Simulation summary

r2SCAN gives Co3S4 (Fd-3m) a volume of 14.1 Å³/atom. When it is measured, the volume is 14.84 Å³/atom (diffraction).
SevenNet-0 (machine-learned potential) predicts that Sr2RuTaO6 (P4/mmm, #123) (-0.8% isotropic strain within the (001) plane) has a volume of 13.0 Å³/atom.
rev-vdW-DF2 gives TaWSe2Te2 (P3m1, #156) a volume of 23.8 Å³/atom.
r2SCAN gives MgCd2ZnSe4 (Imm2) a volume of 26.6 Å³/atom.
r2SCAN gives SrAg2Si2 (I4/mmm, #139) (+2% isotropic strain within the (001) plane) a volume of 20.7 Å³/atom. Experimentally, unstrained SrAg2Si2 (I4/mmm) has a volume of 20.11 Å³/atom (diffraction).
r2SCAN gives Ga2AlAs3 (P3m1, #156) a volume of 22.8 Å³/atom.
PET-MAD-S 1.6 (machine-learned potential) gives MnP-type PtSi (P = 3 GPa) a volume of 14.9 Å³/atom. When PtSi (Pnma) at ambient pressure is measured, the volume is 14.95 Å³/atom (diffraction).
PET-OMat-S (machine-learned potential) predicts that TaMnB2 (Amm2, #38) has a volume of 10.0 Å³/atom.
PBE predicts that RhCu (Cmmm) has a volume of 13.5 Å³/atom.
rVV10 predicts that AgInPCl (P-6m2, #187) (P = 4 GPa) has a volume of 24.7 Å³/atom.
PET-MAD-S 1.6 (machine-learned potential) predicts that LaCuAl3 (I4mm, #107) has a volume of 19.5 Å³/atom.
MACE-MPA-0 (machine-learned potential) gives WTi3O8 (Cm, #8) a volume of 12.3 Å³/atom.
PBE predicts that CdMn2ZnSe4 (Pm, #6) (+3% isotropic strain within the (100) plane) has a volume of 26.5 Å³/atom.
PBE predicts that cubic BaTiO3 (Pm-3m) (at 4 GPa) has a volume of 12.9 Å³/atom. As measured, BaTiO3 (Pm-3m) at ambient pressure has a volume of 12.86 Å³/atom (diffraction).
PBE+D3 gives Zn3In2S6 (P3m1, #156) (+1.2% isotropic strain within the (0001) plane) a volume of 21.7 Å³/atom. In experiments on unstrained Zn3In2S6 (P3m1), the volume is 22.29 Å³/atom (diffraction).
LDA predicts that rock-salt NaCl (Fm-3m) has a volume of 20.7 Å³/atom. In experiments on it, the volume is 21.99 Å³/atom (293 K, diffraction).